Calculated properties

At the rMS-RPBEl level, gallium sesquioxide [No. 148] (remark: doubtful: the cell isn't fully relaxed) shows a mean atomic volume of 10.5 Å^3/atom. When Ga2O3 (C2/m) is measured, the volume is 10.44 Å³/atom (273 K, diffraction).